{"formula": "Ta8SbSe", "sg": "Pmma", "xc": "r2SCAN", "volume [Å³/atom]": 19.7}
{"formula": "FeIr", "sg": "Pm-3m", "xc": "r2SCAN", "volume [Å³/atom]": 13.4}
{"formula": "Pb2NiF6", "sg": "P-3m1", "xc": "r2SCAN+U+rVV10", "volume [Å³/atom]": 12.9}
{"formula": "K2CaOsO6", "sg": "Fm-3m", "xc": "r2SCAN+U", "volume [Å³/atom]": 14.3}
{"formula": "Ba3WO6", "sg": "P2_1/c", "xc": "r2SCAN", "volume [Å³/atom]": 17.0}
{"formula": "TiTa(PO4)3", "sg": "R3c", "xc": "r2SCANh", "volume [Å³/atom]": 13.8}
{"formula": "Na2WO4", "sg": "Fd-3m", "xc": "r2SCAN+U", "volume [Å³/atom]": 13.4, "experiment": "volume = 13.59 Å³/atom (298 K, diffraction)"}
{"formula": "B37N35", "sg": "Pm", "xc": "r2SCAN", "volume [Å³/atom]": 9.4}
{"formula": "ordered RbInTe1.5Se0.5", "sg": "Fmm2", "xc": "r2SCAN+rVV10", "volume [Å³/atom]": 34.7}
{"formula": "Na7O3(OH)", "sg": "R3m", "xc": "r2SCAN", "volume [Å³/atom]": 13.8}
{"formula": "MgBe3Te4", "sg": "Pmc2_1", "xc": "r2SCAN+rVV10", "volume [Å³/atom]": 24.9}
{"formula": "Y7ScO12", "sg": "R-3", "xc": "HSE06", "volume [Å³/atom]": 14.4}
{"formula": "Na2RuRhGa4", "sg": "P4/mmm", "xc": "PBEsol", "volume [Å³/atom]": 17.2}
{"formula": "tetragonal BaTiO3", "xc": "r2SCAN", "volume [Å³/atom]": 13.0, "experiment": "volume = 12.86 Å³/atom (diffraction)"}
{"formula": "KNaSbOF5", "sg": "P42_12", "xc": "r2SCAN", "volume [Å³/atom]": 16.4}
{"formula": "CsNb16Si4Te16", "sg": "C2/m", "xc": "r2SCAN+rVV10", "volume [Å³/atom]": 26.9}